First-principles data

| Formula | Functional | Result | measured |
|---|---|---|---|
| brannerite-type MgV<sub>2</sub>O<sub>6</sub> | DFT-r2SCAN | formation energy -2.66 eV per atom | formation enthalpy = -2200 kJ/mol (298 K, Kubaschewski's thermochemical tables) |
| GaAs, doped with 10^17.85 cm⁻³ Zn, grown at 600 °C with anion share 0.38 and 10^−1 bar of hydrogen, annealed at 400 °C | VASP (PBEsol with hybrid band edges) | log10 of the holes per cm³ 17.78; supersaturation -0.488 eV | - |